Computed values

r2SCAN+SOC gives a Pb substitutional on Al (PbAl) in 211 MAX phase Nb₂AlC (sublattice concentration 1/8) (remark: doubtful: it includes the strain energy of another functional's geometry) a substitution energy E_sub of 1.2 eV.

HSE06 gives the (111) surface of Cs₂PoAt₆ in Fm3̄m (13.8 Å thin film) a calculated lowest direct band-gap energy E_dir of 1.861 eV.

HISS predicts that the (112̄0) surface of CsFeGaF₆ in P312 (8.1 Å thin film) (remark: doubtful: it includes the strain energy of another functional's geometry) has a surface energy σ of 0.4 J/m^2.

r2SCAN gives the (001) surface of Cd₂CuP₂O₈ in P1̄ (6.5 Å thin film) a net spin moment of 0.1 μB per atom.

r2SCAN gives the (100) surface of CaVAs₂O₈ in C2/m (12.0 Å thin film) a net spin moment of 0.0 μB per atom.

HSE12s predicts that the (110) surface of NbCu₂ in I4/mmm (9.6 Å thin film) has a work function of 4.0 eV.

PBEsol gives a neutral Ga-site vacancy (VGa) in Mn₂FeGa in P4/mmm (periodic cell with 32 atoms) an avg. 1NN radial relaxation around the defect (+ outward, − inward) of -0.067 angstrom and a maximum atomic displacement in the host lattice of 0.125 angstrom.

PET-MAD-S 1.6 (machine-learned potential) gives TiTa8 in I4/mmm (remark: without LO-TO splitting) a highest optical phonon frequency at Γ of 195 cm^-1.

r2SCAN predicts that PbGe₄SeSTe₃ in Cm has an average distance d_avg from S to the 3 nearest atoms of 2.584 angstrom and an average distance d_avg from Se to the 3 nearest atoms of 2.703 angstrom.

PBEsol+SOC gives the (100) surface of Rh₂CoSn in I4/mmm (4.0 Å thin film) a net spin moment of 0.7 μB per atom.

LDA gives UCoSn in P6̄2m a net spin moment of 0.6 μB per atom. Measurements on it find a saturation moment per atom of 0.4033 μB.

WC predicts that TiTaMo₂ in Cmcm has a calculated band gap of 0.0 eV.